DFT results

| Compound | Theory | Cell volume per atom [Å3/atom] | measured |
|---|---|---|---|
| β-GaN | GGA-PBE | 12 | GaN (P63mc): volume = 11.52 Å³/atom (diffraction) |